Compound, Symmetry, System, measured, Method, Remark, Highest zone-center phonon [cm-1]
ZrY2P3, I4/mmm, -, -, r2SCAN, without LO-TO splitting, 334
Pd2PtHf, P4/mmm, -, -, HSE12s, without LO-TO splitting, 200
InGa3N4, R3m, +2.25% shear strain between [1-100] and [11-20], -, PBEsol, without LO-TO splitting, 710
ordered In0.6Ga0.4P0.4Sb0.6, R3m, -, -, SevenNet-l3i5 (machine-learned potential), without LO-TO splitting, 312
ZnAuLaSb2, P3m1, -, -, r2SCAN, without LO-TO splitting, 176
Rb2AgInCl6 double perovskite, Fm-3m, -, -, r2SCAN+D3(BJ), without LO-TO splitting, 305
BaMgAg2V2O8, P-3, -, -, HSE06, without LO-TO splitting, 911
MgMnC2O6, R-3, -0.5% biaxial strain in the (10-10) plane, -, r2SCAN, without LO-TO splitting, 1446
GaAl2MoSc2, C2/m, applied [010]–[100] shear of +3.6%, -, r2SCAN, without LO-TO splitting, 431
AlGa2AgLa, I-4m2, -, -, PBEsol, without LO-TO splitting, 263
Al2Zn2Y, I4/mmm, -, -, SevenNet-0 (machine-learned potential), without LO-TO splitting, 284
In3AlP3As, Cm, -, -, MACE-MPA-0 (machine-learned potential), without LO-TO splitting, 389
HfCd6O8, Fm-3m, -, -, r2SCAN, without LO-TO splitting, 599
ordered Zn1.5Hg0.5WO4, P1, "uniaxial [001] strain of +2.4%, laterally clamped", -, PBEsol, without LO-TO splitting, 881
Ti2SiC, P4/mmm, +0.5% uniaxial deformation along [100], -, LDA, without LO-TO splitting, 562
PtB, P-3m1, -, -, r2SCAN, without LO-TO splitting, 666
SrSi2-type barium disilicide, -, "(001)-plane biaxial strain: +2.4%, cell clamped out of plane", "BaSi2 (orthorhombic, Pnma): highest zone-centre phonon 486 cm⁻¹ (film, Raman microscopy)", PBEsol, without LO-TO splitting, 341
ZnN2F2, C2/m, P = 0.5 GPa, -, PBEsol+D3, without LO-TO splitting, 2300
ZnCN2, I-42d, -, -, PBEsol, without LO-TO splitting, 2090
Hf2ZrPb3, Cmmm, -, -, r2SCAN, without LO-TO splitting, 197
PdKRbC2, P3m1, -, "PdKRbC2 (alloy, P-3m1): highest zone-centre phonon 1842 cm⁻¹ (Raman)", MACE-MPA-0 (machine-learned potential), without LO-TO splitting, 1837
ZnSr2S2F2, P-4m2, -, -, r2SCAN, without LO-TO splitting, 348
AlGa3P3N, Amm2, -, -, PET-OMAD-S (machine-learned potential), without LO-TO splitting, 457
KRbCsSb, F-43m, -, -, PET-MAD-S 1.6+D3(BJ) (machine-learned potential), without LO-TO splitting, 109
VNb2Ta2N5, P3m1, -, -, PBEsol, without LO-TO splitting, 636
Na2HfSO6, R-3, -, -, r2SCAN, without LO-TO splitting, 923
AlCuNi, Amm2, lattice parameters set to NiCuGa values, -, PBEsol, without LO-TO splitting, 377
Sr2CN2I2, C2/m, -, -, r2SCAN, without LO-TO splitting, 2057
Rh2W, Cmcm, -, -, SevenNet-0 (machine-learned potential), without LO-TO splitting, 202
NiV5, Cmmm, lattice parameters set to V5Pt values, -, PBEsol, without LO-TO splitting, 277
Pt2FeCr, I-4m2, -, -, PBEsol, without LO-TO splitting, 213
ordered Sn0.2Si0.8, Imm2, -, -, PBEsol, without LO-TO splitting, 489